First-principles data

LDA (VWN) run on Pd-Ni-Au-Sn compound PdNiAu2Sn4 (P-3m1) finished: average DOS within approximately ±0.2 eV of the Fermi level = 0.418 states/eV per atom
rSCAN run on Nb3WO8 (niobium tungsten oxide) (Cmmm), at p = 6 GPa finished: average DOS within approximately ±0.4 eV of the Fermi level = 0.406 states/eV per atom
optB88-vdW run on Sr2IrNiO6 (strontium iridium nickel oxide) (I4/m) (remark: doubtful: it includes the strain energy of another functional's geometry) finished: enthalpy of formation = -2.00 eV atom⁻¹
GGA-PBE run on Ag2H2OS (Pm) finished: enthalpy of formation = -0.26 eV atom⁻¹
GGA-PBE run on Pb2BiNbO6 (lead bismuth niobium oxide) (Amm2), -2% isotropic strain within the (010) plane finished: calculated minimum direct energy gap = 2.058 eV
PET-OMat-S (machine-learned potential) run on Ce3ZrO8 (cerium zirconium oxide) (C2/c) finished: cell volume per atom = 13.3 Å³/atom
r²SCAN+D3(BJ)-ATM run on Mo4Se5Te3 (Pm), -1.5% isotropic strain within the (001) plane (remark: doubtful) finished: ε∞ (isotropic average) = 13.60, n∞ (orientational average) = 3.688
HSE run on MgZn3O4 (Cm) finished: calculated E_gap = 3.14 eV; vs observed: Mg0.25Zn0.75O (alloy, wurtzite, P63mc): band gap 3.8 eV (film, 300 K, optical absorption)
PW91 run on δ-WN finished: average DOS within approximately ±0.2 eV of the Fermi level = 0.533 states/eV per atom, ⟨vF⟩ = 6.872 10⁵ m/s, E − EWZ = 9.00 meV/atom
GGA-PBEsol run on Ga3N3H2, free-standing 2D crystal finished: effective mass of electrons = 0.47 m₀
PET-OMAD-S (machine-learned potential) run on ZrNb7N8 (zirconium niobium nitride) (Pmmm) finished: lowest zone-centre optic mode frequency (negative when imaginary) = -265.6 cm^-1
GGA-PBEsol run on Na2PdC2 (sodium palladium carbide) (P-3m1), -2% isotropic strain within the (0001) plane finished: ε⊥ (normal to the (0001) plane) = 0.191 %